Calculated properties

| formula | space group | system | expt. | method | remark | result |
|---|---|---|---|---|---|---|
| CuPt-type AlInP2 | - | - | - | r²SCAN | - | unit-cell parameter a 4.018 angstrom; cell parameter along the c axis 19.73 angstrom; calculated density 3.681 g/cm^3; mean distance to the closest neighbouring atom 2.410 angstrom; minimum first-shell distance around P 2.354 angstrom; d_max from P to its first coordination shell 2.558 angstrom |
| trigonal Pt2SnSe6 | #164 | - | - | r2SCAN+D3(BJ) | - | unit-cell parameter a 3.756 angstrom; cell parameter along the c axis 16.79 angstrom; calculated density 7.959 g/cm^3; mean distance to the closest neighbouring atom 2.576 angstrom; minimum first-shell distance around Se 2.515 angstrom; d_max from Se to its first coordination shell 2.694 angstrom |
| C49-titanium disilicide | - | - | density = 3.85 g/cm³ (C49, X-ray); TiSi2 (Cmcm): a = 3.55, b = 13.49, c = 3.55 Å (film, X-ray diffraction, on the paper's own axes) | r²SCAN | - | unit-cell parameter a 3.528 angstrom; unit-cell edge length b 13.51 angstrom; cell parameter along the c axis 3.564 angstrom; calculated density 4.066 g/cm^3; mean distance to the closest neighbouring atom 2.489 angstrom; minimum first-shell distance around Ti 2.579 angstrom |
| tetragonal Ga3CuAs2Se2 | #115 | at 3 gigapascals | - | HSE06 | - | unit-cell parameter a 3.939 angstrom; cell parameter along the c axis 11.18 angstrom; calculated density 5.557 g/cm^3; mean distance to the closest neighbouring atom 2.408 angstrom; minimum first-shell distance around Ga 2.416 angstrom; d_max from Ga to its first coordination shell 2.429 angstrom |
| FePtNi10 | C2/m | - | - | r²SCAN | - | unit-cell parameter a 7.106 angstrom; unit-cell edge length b 7.098 angstrom; cell parameter along the c axis 5.581 angstrom; calculated density 10.43 g/cm^3; mean distance to the closest neighbouring atom 2.466 angstrom; β (conventional cell) 108.6 ° |
| rhombohedral HfMgN2 | #166 | at 10 gigapascals | - | r²SCAN | - | unit-cell parameter a 3.131 angstrom; cell parameter along the c axis 15.03 angstrom; calculated density 9.015 g/cm^3; mean distance to the closest neighbouring atom 2.185 angstrom; minimum first-shell distance around Hf 2.171 angstrom; d_max from Hf to its first coordination shell 2.171 angstrom |
| orthorhombic CdAg2GeS2Te2 | #42 | - | - | r²SCAN | - | unit-cell parameter a 8.298 angstrom; unit-cell edge length b 8.723 angstrom; cell parameter along the c axis 12.09 angstrom; calculated density 5.464 g/cm^3; mean distance to the closest neighbouring atom 2.463 angstrom |
| rhombohedral manganese metasilicate | #148 | ε_biax = -0.8% in the (0001) plane | unstrained MnSiO3 (rhodonite, P-1): density = 3.57 g/cm³ (natural mineral, Honshu, may contain Ca) | HSE06 | - | unit-cell parameter a 4.741 angstrom; cell parameter along the c axis 14.41 angstrom; calculated density 4.654 g/cm^3; mean distance to the closest neighbouring atom 1.823 angstrom; minimum first-shell distance around O 1.765 angstrom; d_max from O to its first coordination shell 2.054 angstrom |
| monoclinic tin sesquioxide | #14 | ε_biax = -2.25% in the (001) plane | - | r²SCAN | - | unit-cell parameter a 7.234 angstrom; unit-cell edge length b 5.281 angstrom; cell parameter along the c axis 7.784 angstrom; calculated density 6.952 g/cm^3; mean distance to the closest neighbouring atom 2.060 angstrom; minimum first-shell distance around Sn 2.026 angstrom |
| orthorhombic Mn2Fr2BrCl5 | #38 | uniaxial [100] strain of +2.4% | - | HSE06 | not the ground state | unit-cell parameter a 6.539 angstrom; unit-cell edge length b 7.590 angstrom; cell parameter along the c axis 13.10 angstrom; calculated density 4.155 g/cm^3; mean distance to the closest neighbouring atom 2.815 angstrom; minimum first-shell distance around Br 2.731 angstrom |
| rhombohedral BiKSe2 | #160 | at 1.5 gigapascals | - | r²SCAN | - | unit-cell parameter a 4.205 angstrom; cell parameter along the c axis 23.21 angstrom; calculated density 5.689 g/cm^3; mean distance to the closest neighbouring atom 3.023 angstrom; minimum first-shell distance around Se 2.946 angstrom; d_max from Se to its first coordination shell 3.300 angstrom |
| rhombohedral WIn6O12 | #148 | - | a = 9.472, c = 8.939 Å (diffraction) | r²SCAN | - | unit-cell parameter a 9.518 angstrom; cell parameter along the c axis 8.950 angstrom; calculated density 7.554 g/cm^3; mean distance to the closest neighbouring atom 2.020 angstrom |
| Ga2Al2N3P | P3m1 | +0.8% biaxial strain in the (0001) plane | - | r²SCAN | - | unit-cell parameter a 3.324 angstrom; cell parameter along the c axis 10.80 angstrom; calculated density 4.281 g/cm^3; mean distance to the closest neighbouring atom 1.965 angstrom; minimum first-shell distance around Ga 1.969 angstrom; d_max from Ga to its first coordination shell 2.201 angstrom |
| InGaAl2P4 | Amm2 | - | - | r²SCAN | - | unit-cell parameter a 3.945 angstrom; unit-cell edge length b 7.904 angstrom; cell parameter along the c axis 11.14 angstrom; calculated density 3.466 g/cm^3; mean distance to the closest neighbouring atom 2.387 angstrom |
| tetragonal Rh2IrHf | #123 | - | - | r²SCAN | - | unit-cell parameter a 3.924 angstrom; cell parameter along the c axis 3.926 angstrom; calculated density 15.84 g/cm^3; mean distance to the closest neighbouring atom 2.775 angstrom |
| tetragonal PdBaGeSi2 | #107 | - | - | r²SCAN | - | unit-cell parameter a 4.452 angstrom; cell parameter along the c axis 10.41 angstrom; calculated density 5.994 g/cm^3; mean distance to the closest neighbouring atom 2.671 angstrom |